Simulation summary

Task: estimate the PET-OMat-S (machine-learned potential) result for BeTe [Fm-3m].
Answer: atomic volume 19.3 Å^3/atom

Q: What does AM05 give for AlB3SbAs3 [Pm]?
A: The atomic volume is 16.8 Å^3/atom.

Task: estimate the r²SCAN result for BaNNbO2 [P4mm].
Answer: atomic volume 14.7 Å^3/atom

Task: estimate the r²SCAN result for MoO8V2 [Cmm2] (uniaxial [010] strain of -0.75%).
Answer: atomic volume 13.1 Å^3/atom
Experiment gives unstrained MoO8V2 (Cmm2) a volume of 13.18 Å³/atom (diffraction).

Q: What does PBEsol give for FH2MgRb [P4/mmm] (uniaxial [110] strain of +0.75%)?
A: The atomic volume is 13.5 Å^3/atom.

Task: estimate the HSE06 result for In2Pd [R-3m].
Answer: atomic volume 20.9 Å^3/atom

Task: estimate the vdW-DF2 result for CdSe2Sn [P4/mmm].
Answer: atomic volume 28.8 Å^3/atom

Q: What does r²SCAN give for Cl4Cs2F2Mn [I4/mmm]?
A: The atomic volume is 27.8 Å^3/atom.

Task: estimate the r²SCAN result for GeMn [P6/mmm].
Answer: atomic volume 15.2 Å^3/atom

Q: What does OFR2 give for bixbyite In2O3 [Ia-3]?
A: The atomic volume is 13.1 Å^3/atom.
In the lab, it shows a volume of 12.94 Å³/atom (diffraction).

Task: estimate the LDA result for HfRuRhAl [F-43m].
Answer: atomic volume 14.6 Å^3/atom

Task: estimate the PBEsol result for CaMg3N6Ta2 [P1].
Answer: atomic volume 13.9 Å^3/atom

Q: What does BEEF-vdW give for AgAuHf [I4mm]?
A: The atomic volume is 19.0 Å^3/atom.

Task: estimate the r2SCAN0+SOC result for LaSe2 [Immm] (+1.5% biaxial strain parallel to (010)).
Answer: atomic volume 30.3 Å^3/atom

Q: What does PBEsol give for Pt3W [Pm-3m]?
A: The atomic volume is 15.1 Å^3/atom.

Task: estimate the BEEF-vdW result for Cu2Se4SiSr [I-42m].
Answer: atomic volume 24.1 Å^3/atom